Calculations on C6H8B2O4 in No. 2 (+2.4% (010) biaxial strain, out-of-plane dimension fixed) with r2SCAN+D3(BJ) yield an electron effective mass m* of 1.38 m_e. Calculations on Fe2BiNbO6 in R3 with mBJ yield an electron effective mass m* of 1.37 m_e. With rev-vdW-DF2, we obtain for C10H4Cl5NO2S in P-1 (-3% uniaxial strain along [001], other dimensions held) an electron effective mass m* of 4.18 m_e. With PBEsol, we obtain for B2Al5As4P3 in No. 160 an electron effective mass m* of 0.20 m_e. Calculations on wurtzite-stannite MgCu2SiSe4 (+0.5% strain applied along the [010] axis) with r2SCAN yield an electron effective mass m* of 0.17 m_e. Calculations on CBrN in No. 44 with HSE03 yield an electron effective mass m* of 0.74 m_e. With BEEF-vdW, we obtain for KYZnCl6 in P312 an electron effective mass m* of 0.77 m_e. With PBEsol, we obtain for InAl3BP5 in Cm an electron effective mass m* of 0.44 m_e. With r2SCAN+D3(BJ), we obtain for C24H14N2O2S2 in No. 14 (remark: doubtful) an electron effective mass m* of 3.52 m_e. Calculations on the indium oxide In2O3 in No. 12 (5 GPa) with PBEsol+D3(BJ) yield an electron effective mass m* of 0.13 m_e. Measurements on In2O3 (Ia-3) at ambient pressure find an electron mass of 0.3 m_e (density-of-states). Calculations on AlInTe3 in R3m with r2SCAN yield an electron effective mass m* of 0.29 m_e. With PBEsol, we obtain for the beryllium mercury sulfide BeHg3S4 in No. 215 ((001) plane strained biaxially by -1.2%) an electron effective mass m* of 0.09 m_e. Calculations on C3HClTe3 in No. 14 with rVV10 yield an electron effective mass m* of 0.99 m_e. Calculations on the gallium sulfide Ga2S3 in No. 109 with mBJ yield an electron effective mass m* of 0.42 m_e. Calculations on C9H11ClN2O in No. 2 (1.5 GPa) with SCAN+rVV10 (remark: doubtful: the cell may not be fully relaxed) yield an electron effective mass m* of 4.74 m_e. Calculations on the iron silicide FeSi2 in No. 64 (-3% (010) biaxial strain, out-of-plane dimension fixed) with GLLB-SC yield an electron effective mass m* of 3.30 m_e. Calculations on SnPtS2Se2 in No. 6 (at the lattice parameters of TiPtS2Se2) with rev-vdW-DF2 (remark: doubtful) yield an electron effective mass m* of 0.56 m_e. Calculations on the lithium silver indium chloride LiAg2InCl6 in No. 146 (at the lattice parameters of LiAg2BiCl6) with r2SCAN-L yield an electron effective mass m* of 0.45 m_e. Calculations on NaCuHgSiS4 in No. 82 with HSE12s yield an electron effective mass m* of 0.24 m_e. Calculations on the lithium lutetium palladium germanide LiLuPdGe in No. 216 with HSEsol yield an electron effective mass m* of 0.30 m_e. Calculations on Sn2Mg2SSe3 in P3m1 (on the lattice of Pb2Mg2SSe3) with PBEsol yield an electron effective mass m* of 0.41 m_e. Calculations on C9H3BCl4F2N2 in No. 2 with rVV10 (remark: doubtful) yield an electron effective mass m* of 2.93 m_e. Calculations on Sr9Te2SeC9 in No. 189 (at the lattice parameters of Ca9Te2SeC9) with PBEsol yield an electron effective mass m* of 1.27 m_e. With r2SCAN, we obtain for ordered PbZr0.5Ti0.5O3 in No. 123 (remark: doubtful) an electron effective mass m* of 0.82 m_e. With r2SCAN+D3(BJ), we obtain for BaAs2H8 in C2/m an electron effective mass m* of 0.58 m_e. With PBEsol, we obtain for Li2SiSeO6 in No. 146 (at the lattice parameters of Li2SiTeO6) an electron effective mass m* of 0.71 m_e. With LDA, we obtain for W2MoSe4Te2 in No. 156 (+1.5% (0001) biaxial strain, out-of-plane dimension fixed) an electron effective mass m* of 0.38 m_e. Calculations on La4Ti3O12 in R-3 (+1.6% biaxial strain in the (0001) plane, other dimensions held) with r2SCAN yield an electron effective mass m* of 2.12 m_e. With GLLB-SC, we obtain for the hafnium titanium sulfide HfTi2S6 in No. 12 (at the lattice parameters of HfZr2S6) (remark: doubtful) an electron effective mass m* of 1.20 m_e. Calculations on zinc-blende CdSe in F-43m (+2.4% biaxial strain in the (110) plane) with mBEEF yield an electron effective mass m* of 0.11 m_e. Experimentally, CdSe (F-43m) has an electron mass of 0.119 m_e (film, doped, 10.5 nm, 4.2 K, cyclotron resonance). Calculations on Ag2CdGeTe3Se in No. 8 with HLE17 (remark: doubtful: the gap is so narrow that the bands may be inverted) yield an electron effective mass m* of 0.08 m_e. With LDA, we obtain for the gold chloride AuCl3 in No. 14 ((001) plane strained biaxially by +2%) an electron effective mass m* of 1.83 m_e.